SiN2 (Pa-3), (001) surface, 6.7 Å film / DFT (PBEsol) / electron affinity 2.7 eV
Ba$_{2}$IrO$_{4}$ (No. 139), K substituting for Ba, site fraction 1/10 / hybrid DFT (HSE06) (remark: doubtful: the run may have ended in a false, metastable or unconverged electronic or spin state) / density of states within about 0.4 eV of the Fermi level 0.373 states/eV per atom
scheelite-type KO$_{4}$Ru, (100) surface plane, slab thickness = 8.5 Å / DFT (r2SCAN) / net magnetic moment 0.2 μB/atom
AlMgNi$_{2}$ (No. 123) / DFT (PBEsol) / formation energy -0.4 eV/atom
CaTa4O11 (P6322), V substituting for Ta (site 2 of 2), 1 in 8 / vdW-DF3-opt2 / calculated widest gap near the Fermi level 2.308 eV / calculated gap between filled and empty levels 2.308 eV; vs lab value: undoped CaTa4O11 (P6322): band gap 4.5 eV (optical transmission)
Cl$_{6}$NbRb (No. 166), (11$\bar{2}$0) surface plane, slab thickness = 19.2 Å / DFT (LDA) / electron affinity 5.4 eV
MgCdSe2 (Pmc21), Zn substituting for Cd, 1 in 8 / r2SCAN+rVV10 (remark: doubtful: it includes the strain energy of another functional's geometry) / substitution energy -0.1 eV
PuSb (No. 225) / HSE12s / density of states within about 0.4 eV of the Fermi level 1.530 states/eV per atom / spin polarisation near the Fermi level 83.19 % / largest spin moment on one atom 5.051 μB; vs lab value: ordered moment 0.63 μB (for Pu)